Computed values

We ran DFT-PBE on La2O4Sr (Cmcm) and found that its Hill shear modulus is 23.05 GPa, its E_Hill is 63.73 GPa, its Poisson's ratio from the Hill-averaged bulk and shear moduli is 0.383, its longitudinal wave speed cL in a polycrystal is 4.585 km/s, its transverse sound velocity vt of the polycrystalline aggregate is 2.000 km/s and its Debye temperature derived from elastic moduli is 258.1 K. We ran DFT-PBE on PtTe2(10-10) (P-3m1) (10.5 Å film) and found that its D(E) averaged from about 0.2 eV below to about 0.2 eV above EF is 0.451 states/eV per atom. As measured, InTe (tetragonal, I4/mcm) has a hole mass of 0.26 m_e. When InTe (R3m) is calculated with PBE+D3(BJ) (remark: doubtful: the gap is so narrow that the bands may be inverted), the harmonic mean of the directional hole effective masses is 0.083 m_0. When Cl substituting for S (Cl_S) (next to 3 Cd and 1 Mn) in Cd2MnS3 (P3m1) (1 in 12) is calculated with DFT-PBEsol (remark: not the ground state; doubtful: the moment doesn't fit the electron count, so bands are partly filled on this k-mesh), the theoretical E_LUMO − E_HOMO is 0.000 eV. We ran DFT-PBEsol on Al4As5Ga(100) (Imm2) (6.0 Å film) and found that its ionization potential (IP) is 5.31 eV. When Ga2SeTe (P63mc) is calculated with r2SCAN+D3(BJ), the cell volume per atom is 27.4 Å^3/atom. When Hf2O8SnZr (I-42m) is calculated with PBE+D3(BJ) (remark: doubtful: the cell and its end members may not have kept one structure), the ΔE_mix vs. I-42m Hf3ZrO8 and I-42m ZrSn3O8 is -6.904 meV/atom. Measurements on GeO2 (P42/mnm) find a volume of 9.23 Å³/atom (diffraction). We ran DFT-PBEsol on α-PbO2-type GeO2 (Pbcn) and found that its cell volume per atom is 9.2 Å^3/atom.